DFT results

DFT (PBEsol) run on B2 CoTi (Pm-3m) finished: net spin moment = 0.4 μ_B/atom
DFT (PBE) run on tetragonal Mn2CoNi (P4/mmm, no. 123) finished: net spin moment = 2.2 μ_B/atom
DFT (PBEsol) run on orthorhombic Fe3CoPdNi(010) surface (Amm2, no. 38), 7.1 Å film finished: net spin moment = 1.8 μ_B/atom
LAK run on monoclinic NiWO4(001) surface (P2/c, no. 13), 9.9 Å film finished: net spin moment = 0.3 μ_B/atom
WC run on MnPtSe2S2, free-standing 2D crystal finished: net spin moment = 0.5 μ_B/atom
DFT (PBEsol) run on Fe2Co, (010)-cut slab, about 8 Å thick ({110} on the underlying cubic axes), with Cu for the outermost Fe finished: net spin moment = 1.4 μ_B/atom
DFT (PBEsol) run on Ni (Fm-3m), (110) surface, 6.2 Å film finished: net spin moment = 0.7 μ_B/atom
DFT (PBEsol) run on WMn (Cmmm), (010) surface, 10.7 Å film finished: net spin moment = 0.6 μ_B/atom
vdW-DF-cx run on monoclinic HfVO4(001) surface (P21, no. 4), 9.9 Å film finished: net spin moment = 0.2 μ_B/atom
DFT-LDA run on rhombohedral KTiSe2(11-20) surface (R3m, no. 160), 5.6 Å film finished: net spin moment = 0.0 μ_B/atom
DFT (PBEsol) run on orthorhombic Fe3NiB2(110) surface (Fmm2, no. 42), 3.6 Å film finished: net spin moment = 1.1 μ_B/atom
r2SCAN meta-GGA run on SrRuO3 (I4/mcm) finished: net spin moment = 0.4 μ_B/atom; vs experiment: SrRuO3 (orthorhombic distorted perovskite (GdFeO3 type), Pnma): saturation moment per atom 0.28 μB (high-field magnetization)
r2SCAN meta-GGA run on IrCoAl2, (110)-cut slab, about 8 Å thick, with Ni for the outermost Al finished: net spin moment = 0.6 μ_B/atom
DFT (PBEsol) run on Fe3CoNi3 (Imm2), (100) surface, 3.7 Å film finished: net spin moment = 1.7 μ_B/atom
rSCAN run on Li6VBr2Cl6 (Fm-3m) finished: net spin moment = 0.2 μ_B/atom
rev-vdW-DF2 run on RuFeBr6 (R3), sheet, 2 layers finished: net spin moment = 0.6 μ_B/atom